| crystal | symmetry | system | functional | remark | result | observed |
|---|---|---|---|---|---|---|
| triclinic PbCuAsO4 | P-1, no. 2 | - | DFT (r2SCAN) | - | crystal density 6.34 g cm⁻³; formation energy with respect to competing phases 5 meV atom⁻¹; cohesive energy E_c 4.22 eV per atom | - |
| YCuW2O8 | P2/c | - | DFT (r2SCAN) | - | mean atomic volume 12.2 Å^3/atom | volume 12.21 Å³/atom (diffraction) |
| Dy4InSe3 | I4/mmm | - | r2SCAN+rVV10 | - | shear modulus 46 GPa; modulus of elasticity 115 GPa | - |
| Sc2RuHg | Fm-3m | - | DFT (r2SCAN) | - | theoretical energy gap 0.00 eV | - |
| rhombohedral Ba3PdAs2 | R-3m, no. 166 | - | DFT (r2SCAN) | - | shear modulus 16 GPa; modulus of elasticity 42 GPa | - |
| monoclinic KIn5S8 | C2/m, no. 12 | - | hybrid DFT (HSE06) | - | theoretical energy gap 2.33 eV | - |
| rhombohedral CuMo17N36 | R3m, no. 160 | - | DFT (r2SCAN) | - | E_f -0.29 eV per atom | - |
| cubic Mo3Zn2N | P4132, no. 213 | (221) face | DFT (r2SCAN) | - | surface energy γ 2.20 J m-2 | - |
| CsSmCdTe3 | Cmcm | - | r2SCAN+rVV10 | 4f moments left out | net magnetization 0.00 μB per atom | - |
| monoclinic Y2NICl2 | C2/m, no. 12 | - | hybrid DFT (HSE06) | - | theoretical energy gap 2.86 eV | - |
| Y2CuIn8 | P4/mmm | (113) surface | DFT (r2SCAN) | - | work function φ 4.02 eV | - |
| trigonal RaSr7Ta32O88 | P312, no. 149 | - | DFT (r2SCAN) | - | E_f -3.21 eV per atom | - |